cubic CsLiO4Se [F-43m] by SevenNet-l3i5 (machine-learned potential) -> shear modulus (VRH average) 13.30 GPa, E_VRH 35.03 GPa, C11 41.69 GPa, C12 27.02 GPa, C44 19.79 GPa, Hill-averaged Poisson ratio 0.317
orthorhombic CN3Nb4 [Fmm2] by MACE-MPA-0 (machine-learned potential) -> shear modulus (VRH average) 138.9 GPa, E_VRH 369.1 GPa, highest Gamma-point phonon wavenumber of the calculated cell 575.4 cm⁻¹, E_mix (ref. NbN and NbC, both P-6m2) 39.44 meV atom⁻¹, Hill-averaged Poisson ratio 0.329, longitudinal sound velocity v_l (polycrystalline) 8.266 km/s
NaVCl6 [R-3] by GGA-PBEsol -> shear modulus (VRH average) 3.11 GPa, E_VRH 8.02 GPa, C11 6.81 GPa, C12 2.72 GPa, C13 5.14 GPa
cubic Si [Ia-3], at p = 2 GPa by PET-OMAD-S (machine-learned potential) -> shear modulus (VRH average) 30.75 GPa, E_VRH 83.20 GPa, C11 156.9 GPa, C12 63.04 GPa, C44 23.02 GPa, Hill-averaged Poisson ratio 0.353; vs lab value: Si (Fd-3m) at ambient pressure: shear modulus 64.1 GPa, Young's modulus 160 GPa (roughly); Si (phase not stated) at ambient pressure: Poisson's ratio 0.22 (isotropic average)
trigonal BeCdHgSe3 [P3m1] by PET-OMat-S (machine-learned potential) -> shear modulus (VRH average) 17.11 GPa, E_VRH 45.96 GPa, C11 65.42 GPa, C12 36.63 GPa, C13 35.29 GPa, C33 102.6 GPa
trigonal Al5As3Bi3In [P3m1] by GGA-PBEsol -> shear modulus (VRH average) 25.96 GPa, E_VRH 66.78 GPa, C11 90.05 GPa, C12 36.30 GPa, C13 28.48 GPa, C33 101.7 GPa
tetragonal AgTa2 [P4/nmm] by EAM (force field) (remark: doubtful: it relaxed to a cell whose proportions differ from the given one's by over 8%) -> shear modulus (VRH average) 50.52 GPa, E_VRH 136.0 GPa, C11 188.6 GPa, C12 127.7 GPa, C13 128.3 GPa, C33 176.5 GPa
FrNa2I2Br [Cm] by GGA-PBEsol -> shear modulus (VRH average) 7.05 GPa, E_VRH 18.20 GPa, Hill-averaged Poisson ratio 0.290, longitudinal sound velocity v_l (polycrystalline) 2.316 km/s, speed of sound (shear waves, polycrystal) 1.259 km/s
Ni5ZnSe [P4/mmm] by GGA-PBEsol -> shear modulus (VRH average) 69.35 GPa, E_VRH 184.6 GPa, C11 249.0 GPa, C12 141.5 GPa, C13 159.5 GPa, C33 221.8 GPa
NaCaBi [F-43m] by PET-OMat-S (machine-learned potential) -> shear modulus (VRH average) 14.02 GPa, E_VRH 35.13 GPa, C11 42.46 GPa, C12 14.26 GPa, C44 13.97 GPa, Hill-averaged Poisson ratio 0.253
rhombohedral ordered Sr1.5Ca0.5NF [R-3m] by HSE06 -> shear modulus (VRH average) 40.00 GPa, E_VRH 98.89 GPa, highest Gamma-point phonon wavenumber of the calculated cell 485.2 cm⁻¹, Hill-averaged Poisson ratio 0.236, longitudinal sound velocity v_l (polycrystalline) 5.244 km/s, speed of sound (shear waves, polycrystal) 3.083 km/s
orthorhombic AuTi5 [Cmmm] by PET-MAD-S 1.6 (machine-learned potential) -> shear modulus (VRH average) 30.92 GPa, E_VRH 84.96 GPa, Hill-averaged Poisson ratio 0.374, longitudinal sound velocity v_l (polycrystalline) 4.649 km/s, speed of sound (shear waves, polycrystal) 2.085 km/s, θ_D from elastic constants 272.4 K
MgLu2HfO6 [R-3] by GGA-PBEsol -> shear modulus (VRH average) 70.08 GPa, E_VRH 174.5 GPa, C11 325.5 GPa, C12 118.3 GPa, C13 39.61 GPa, C33 125.6 GPa
orthorhombic CdInO4Sc [Imma] by GGA-PBEsol -> shear modulus (VRH average) 48.07 GPa, E_VRH 129.9 GPa, highest Gamma-point phonon wavenumber of the calculated cell 600.5 cm⁻¹, E_mix (ref. CdIn2O4 and CdSc2O4, both Fd-3m) 26.54 meV atom⁻¹, Hill-averaged Poisson ratio 0.351, longitudinal sound velocity v_l (polycrystalline) 5.932 km/s
trigonal Cu2LaMgP2 [P-3m1] by PET-OMat-S (machine-learned potential) -> shear modulus (VRH average) 41.62 GPa, E_VRH 108.1 GPa, C11 195.1 GPa, C12 67.07 GPa, C13 58.71 GPa, C33 97.98 GPa
Ta5Zr [Cmmm] by PET-OMat-S (machine-learned potential) -> shear modulus (VRH average) 30.63 GPa, E_VRH 86.24 GPa, Hill-averaged Poisson ratio 0.408, longitudinal sound velocity v_l (polycrystalline) 3.683 km/s, speed of sound (shear waves, polycrystal) 1.452 km/s, θ_D from elastic constants 183.7 K
monoclinic AtBr3Hg2 [Cm] by rVV10 -> shear modulus (VRH average) 6.03 GPa, E_VRH 15.76 GPa, highest Gamma-point phonon wavenumber of the calculated cell 198.2 cm⁻¹, E_mix (ref. HgAt2 and HgBr2, both Cmc21) 2.173 meV atom⁻¹, Hill-averaged Poisson ratio 0.307
rock-salt SnTe by GGA-PBEsol -> shear modulus (VRH average) 31.56 GPa, E_VRH 77.55 GPa, C11 139.7 GPa, C12 1.54 GPa, C44 17.53 GPa, highest Gamma-point phonon wavenumber of the calculated cell 85.05 cm⁻¹; vs lab value: shear modulus 19.7 GPa (ultrasonic pulse echo), Young's modulus 51.2 GPa (ultrasonic pulse echo), C11 112.5 GPa (298 K), C12 2.1 GPa (298 K), C44 11.33 GPa (rock salt, 300 K)
HfVWSi6 [Fmm2] by PET-MAD-S 1.6 (machine-learned potential) -> shear modulus (VRH average) 124.1 GPa, E_VRH 295.0 GPa, Hill-averaged Poisson ratio 0.188, longitudinal sound velocity v_l (polycrystalline) 6.462 km/s, speed of sound (shear waves, polycrystal) 4.004 km/s, θ_D from elastic constants 547.1 K
SrTiN2 [I-42d] by PET-OMat-S (machine-learned potential) -> shear modulus (VRH average) 32.53 GPa, E_VRH 87.68 GPa, C11 200.7 GPa, C12 69.59 GPa, C13 86.15 GPa, C33 83.99 GPa
tetragonal As2Mg [I4122] by PET-OMAD-S (machine-learned potential) -> shear modulus (VRH average) 14.56 GPa, E_VRH 38.68 GPa, C11 41.75 GPa, C12 33.37 GPa, C13 30.78 GPa, C33 71.82 GPa
monoclinic ClCsO3 [P21/m] by GGA-PBEsol -> shear modulus (VRH average) 5.65 GPa, E_VRH 14.53 GPa, Hill-averaged Poisson ratio 0.286, longitudinal sound velocity v_l (polycrystalline) 2.404 km/s, speed of sound (shear waves, polycrystal) 1.316 km/s
tetragonal Al2GdPt5 [I4/mmm] by PET-OMat-S (machine-learned potential) -> shear modulus (VRH average) 66.23 GPa, E_VRH 175.4 GPa, C11 236.5 GPa, C12 126.4 GPa, C13 136.7 GPa, C33 227.2 GPa
CsRb2CeCl6 [R3] by MACE-MPA-0 (machine-learned potential) -> shear modulus (VRH average) 4.63 GPa, E_VRH 12.44 GPa, C11 21.50 GPa, C12 12.56 GPa, C13 9.51 GPa, C33 15.29 GPa
tetragonal Mo2RuTi2 [I4/mmm] by PET-OMat-S (machine-learned potential) -> shear modulus (VRH average) 89.49 GPa, E_VRH 233.9 GPa, C11 355.8 GPa, C12 126.5 GPa, C13 125.7 GPa, C33 349.4 GPa
monoclinic Cl2PoTe [C2/m] by PET-MAD-S 1.6+D3(BJ) (machine-learned potential) -> shear modulus (VRH average) 8.03 GPa, E_VRH 21.54 GPa, highest Gamma-point phonon wavenumber of the calculated cell 287.6 cm⁻¹, Hill-averaged Poisson ratio 0.342
tetragonal As2Sc3Zr [P-4m2] by PET-MAD-S 1.6 (machine-learned potential) -> shear modulus (VRH average) 45.52 GPa, E_VRH 115.5 GPa, C11 118.4 GPa, C12 64.28 GPa, C13 48.30 GPa, C33 199.3 GPa
tetragonal Cu2Ge4TaTi [P4mm] by PET-OMat-S (machine-learned potential) -> shear modulus (VRH average) 54.82 GPa, E_VRH 143.8 GPa, C11 170.7 GPa, C12 121.6 GPa, C13 99.93 GPa, C33 165.1 GPa
rhombohedral ordered ZnAl1.5Ga0.5O4 [R-3m] by GGA-PBEsol -> shear modulus (VRH average) 97.71 GPa, E_VRH 251.7 GPa, highest Gamma-point phonon wavenumber of the calculated cell 731.5 cm⁻¹, E_mix (ref. ZnGa2O4 and ZnAl2O4, both Fd-3m) 5.363 meV atom⁻¹, Hill-averaged Poisson ratio 0.288, longitudinal sound velocity v_l (polycrystalline) 8.087 km/s
GaAlPN [P3m1] by PET-OMat-S (machine-learned potential) -> shear modulus (VRH average) 52.71 GPa, E_VRH 134.2 GPa, C11 163.8 GPa, C12 54.74 GPa, C13 56.04 GPa, C33 238.8 GPa
cubic Cl6RbV [F-43m] by GGA-PBEsol -> shear modulus (VRH average) 2.72 GPa, E_VRH 7.34 GPa, C11 10.26 GPa, C12 7.11 GPa, C44 3.92 GPa
tetragonal BaHfN2 [P4/nmm] by PET-OMAD-S (machine-learned potential) -> shear modulus (VRH average) 24.02 GPa, E_VRH 67.08 GPa, C11 140.4 GPa, C12 134.7 GPa, C13 77.11 GPa, C33 133.0 GPa